Compound & Space group & Case & Method & Remark & Result & expt. \\
\hline
Co$_5$As & Cmmm, orthorhombic & - & PBEsol+DMFT & - & largest lasting moment of a d shell in the paramagnet 0.625 μB; largest instantaneous moment of a d shell 1.552 μB; mass enhancement of the quasiparticles 1.943 & - \\
La$_4$S$_4$TeSe & C2/m, monoclinic & - & PBEsol & - & bulk modulus 49 GPa & - \\
K$_4$H$_2$ClBr & P2/m, monoclinic & ε$_{biax}$ = +3% in the (001) plane, all other strains zero & DD-RSH-CAM & - & calculated band gap 6.47 eV & - \\
NaGeSb & P63mc & +2% biaxial strain in the (0001) plane, other dimensions held & r2SCAN & - & mean distance to the nearest neighbour 2.890 Å; shortest distance from Ge to its first shell of neighbours 2.735 Å; longest distance from Ge to its first shell of neighbours 2.735 Å & - \\
HfRh$_2$Cu & P4/mmm, tetragonal & - & r2SCAN & without LO-TO splitting & top optical phonon 215 cm-1 & - \\
MgSrNF & R3m, rhombohedral & - & PET-MAD-S 1.6 (machine-learned potential) & - & elastic constant C11 123.2 GPa; elastic constant C12 25.82 GPa; elastic constant C13 -9.49 GPa; elastic constant C33 13.24 GPa; elastic constant C44 -11.95 GPa & - \\
Pt$_3$Si & Pm-3m, cubic & - & r2SCAN & - & density 17.44 g/cm³; mean distance to the nearest neighbour 2.744 Å; lattice constant a 3.880 Å; mean distance from the Pt site to its 12 nearest neighbours 2.744 Å & Pt3Si (phase not stated): density 17.549 g/cm³ (X-ray); Pt3Si (Pm-3m): a = 3.88 Å (nanostructure, electron diffraction and microdiffraction) \\
In3Ga3As2Sb4 & Pmm2 & - & PBEsol & - & lowest optical phonon at the zone centre (negative if imaginary) 30.70 cm⁻¹; mean lattice thermal conductivity at 300 K 6.962 W/(m K); mean lattice thermal conductivity at 300 K with a single isotope of each element 7.002 W/(m K) & - \\
Cd2Zn2Se3Te & Pm & +2.25% shear strain between [001] and [010] & r2SCAN & - & lowest optical phonon at the zone centre (negative if imaginary) 34.69 cm⁻¹ & - \\
FrRbAg$_2$Te$_2$ & P-3m1, trigonal & [11-20], [1-100] shear strain component = +3.38% & rev-vdW-DF2 & - & energy relative to the unstrained cell 2.210 meV/atom; shear stress 0.582 GPa & - \\
Hf$_3$Zn & P4/mmm, tetragonal & - & optPBE-vdW & - & volume 20.5 Å³/atom & - \\
CaAg$_2$SiS$_4$ & I-42m, tetragonal & - & vdW-DF-C09 & doubtful: it relaxed to a cell whose proportions differ from the given one's by over 8% & mean electron mass 0.25 m_e & - \\
MgLuCu$_3$Ag & R3m, rhombohedral & - & r2SCAN+SOC & - & density of states within about 0.2 eV of the Fermi level 0.469 states/eV per atom & - \\
RbTlAu$_2$Te$_2$ & C2/m, monoclinic & - & PET-MAD-S 1.6 (machine-learned potential) & - & volume 31.9 Å³/atom & - \\
Ba6S5Te & C2/m & - & PET-OMAD-S (machine-learned potential) & - & lowest optical phonon at the zone centre (negative if imaginary) 62.61 cm⁻¹ & - \\
BaSr2CaSe4 & Cmmm & +0.75% biaxial strain in the (010) plane & TPSSh & - & calculated smallest direct gap 2.755 eV & - \\
LiGaSSe & I212121 & -3% biaxial strain in the (010) plane & r2SCANh & - & volume 20.8 Å³/atom & - \\
Na$_2$TeSOF$_4$ & Cm, monoclinic & - & HSE06 & - & calculated band gap 3.29 eV & - \\
HfTiWC$_2$ & R3m, rhombohedral & - & SevenNet-0 (machine-learned potential) & - & bulk modulus 268 GPa & - \\
VSeBr & P21/m & at 6 GPa & rVV10 & doubtful: it relaxed to a cell whose proportions differ from the given one's by over 8%; without LO-TO splitting & top optical phonon 373 cm-1 & - \\
Zn2Ge & Fm-3m & - & LDA & - & energy of formation 0.10 eV/atom & - \\
Sr6SSe3Te2 & C2/m & - & HSE06 & - & calculated band gap 2.67 eV & - \\
Ti$_4$ZrCu & P4/mmm, tetragonal & - & r2SCAN+SOC & - & energy of formation -0.02 eV/atom & - \\
Cd$_3$S$_2$Se & Immm, orthorhombic & under 0.5 GPa pressure & MS-B86bl & - & volume 21.4 Å³/atom & - \\
Ta2Ti2CN3 & Pm & - & HSE06 & - & calculated band gap 0.00 eV & - \\
LaYO$_3$ & P-3m1, trigonal & uniaxially strained by +2% along [0001] & PBEsol & without LO-TO splitting & top optical phonon 533 cm-1 & - \\
Mo$_3$Ru$_2$Ni & P-6m2, hexagonal & - & r2SCAN & - & density of states within about 0.2 eV of the Fermi level 0.812 states/eV per atom & - \\
SrPd & R-3m, rhombohedral & - & HSE06 & doubtful & mean Fermi velocity 3.458 10⁵ m/s & - \\
ScZn$_3$InO$_6$ & R3m, rhombohedral & - & PBEsol & without LO-TO splitting & top optical phonon 665 cm-1 & - \\
SnPbAuI$_7$ & P1, triclinic & - & PBEsol & - & transverse speed of sound in a polycrystal 1.142 km/s; elastic Debye temperature 113.1 K & - \\
VS$_2$ & R-3m, rhombohedral & ε$_{biax}$ = +1.6% in the (0001) plane, all other strains zero & PBEsol+SOC & - & net moment 0.14 μB/atom & - \\
MoB$_3$ & R-3m, rhombohedral & +1.6% isotropic strain within the (0001) plane & WC & - & density of states within about 0.2 eV of the Fermi level 0.120 states/eV per atom & - \\